Calculated properties

We ran DFT (PBEsol) on calcium titanium trioxide in P4mm, no. 99 (remark: doubtful: it relaxed to a cell whose proportions differ from the given one's by over 8%) and found that its volume is 12 Å³/atom. Measurements on CaTiO3 (Pnma) find a volume of 11.18 Å³/atom (diffraction).
We ran DFT (r2SCAN) on kotulskite (palladium monotelluride) and found that its volume is 22 Å³/atom. Measurements on it find a volume of 21.17 Å³/atom (diffraction).
When TiNbN2 in I41/amd is calculated with rev-vdW-DF2, the volume is 10 Å³/atom.
We ran PET-OMat-S (machine-learned potential) on Sn in Pm-3m and found that its volume is 29 Å³/atom. Measurements on Sn (I41/amd) find a volume of 27.06 Å³/atom (298 K, diffraction).
We ran DFT (PBEsol) on monoclinic caustic soda (-1.5% uniaxial strain along [010]) and found that its volume is 10 Å³/atom. When unstrained NaOH (P21/m) is measured, the volume is 10.98 Å³/atom (diffraction).
When Pt3In2 in P63/mmc, no. 194 (-0.75% uniaxial strain along [0001]) is calculated with LAK, the volume is 20 Å³/atom.
When Ba2Zr2Se3Te3 in P-6m2 is calculated with BLYP, the volume is 35 Å³/atom.
We ran CHGNet 0.3.0 (machine-learned potential) on LuFeCrO4 in R3m, no. 160 (+2.4% uniaxial strain along [0001]) and found that its volume is 13 Å³/atom.
We ran r2SCAN+rVV10 on GaBAsSb in R3m, no. 160 and found that its volume is 20 Å³/atom.
When KAuO2 in Cmcm (-1% uniaxial strain along [001]) is calculated with MACE-MPA-0 (machine-learned potential), the volume is 21 Å³/atom. Experimentally, unstrained KAuO2 (Pmmm) has a volume of 15.75 Å³/atom (diffraction).
When Hf4Ti4Si5 in Cmmm, no. 65 (+3% biaxial strain in the (001) plane) is calculated with MACE-MPA-0 (machine-learned potential) (remark: doubtful: it relaxed to a cell whose proportions differ from the given one's by over 8%), the volume is 19 Å³/atom.
We ran DFT (PBEsol) on BaSr2Pb3O9 in P4/mmm, no. 123 and found that its volume is 15 Å³/atom.
We ran DFT (PBEsol) on PbHf2SiO8 in P3m1, no. 156 and found that its volume is 27 Å³/atom.
When hafnium(IV) silicate in P2, no. 3 is calculated with DFT (r2SCAN), the volume is 18 Å³/atom. In the lab, HfSiO4 (I41/amd) shows a volume of 10.73 Å³/atom (diffraction).
When In2GaAlO6 in P-6m2, no. 187 (+2% uniaxial strain along [0001]) is calculated with DFT (PBE), the volume is 12 Å³/atom.
When NiFe in P-6m2 is calculated with DFT (PBE), the volume is 11 Å³/atom. In experiments on NiFe (P4/mmm), the volume is 11.49 Å³/atom (diffraction).
When SnCdO2 in Pm, no. 6 (at 16 GPa) is calculated with PBE+D3(BJ), the volume is 13 Å³/atom.
When 2H-tantalum disulphide in P63/mmc, no. 194 is calculated with PBE+D3(BJ), the volume is 19 Å³/atom. When it is measured, the volume is 19.18 Å³/atom (diffraction).
When AgSeVO5 in Pbcm (-1.5% biaxial strain in the (100) plane) is calculated with MACE-MPA-0 (machine-learned potential), the volume is 15 Å³/atom.
We ran PET-OMAD-S (machine-learned potential) on PbHgTe2 in R-3m, no. 166 (at 2 GPa) and found that its volume is 29 Å³/atom.
We ran DFT (PBEsol) on LaIr3Si2 in P6/mmm, no. 191 (at 5 GPa) and found that its volume is 16 Å³/atom.
When 2H-Si0.5Ge0.5 is calculated with DFT (LDA), the volume is 21 Å³/atom.
We ran DFT (PBEsol) on Ni3Al2 in P4/mmm (+0.75% biaxial strain in the (001) plane) and found that its volume is 12 Å³/atom.
We ran PET-OMAD-S (machine-learned potential) on wurtzite boron monophosphide in P63mc, no. 186 and found that its volume is 12 Å³/atom. Experimentally, BP (F-43m) has a volume of 11.68 Å³/atom (diffraction).